DFT results

Calculations on the (001) surface of Sc2TaNbO8 (Immm) (6.8 Å film) with RPBE yield an electron affinity (EA) of 3.7 eV.

With PBE+D3, we obtain for cubic zinc telluride(110) (thickness t = 4.4 Å) an electron affinity (EA) of 3.0 eV. Experiment gives ZnTe (F-43m) an electron affinity of 3.53 eV.

With r2SCAN+D3(BJ), we obtain for a sheet of SnSSe (P3m1) (2 layers) an electron affinity (EA) of 5.5 eV.

With PBE+D3(BJ), we obtain for trigonal Ga₃PAsSb(112̄0) (P3m1, #156) (thickness t = 4.1 Å) an electron affinity (EA) of 3.5 eV.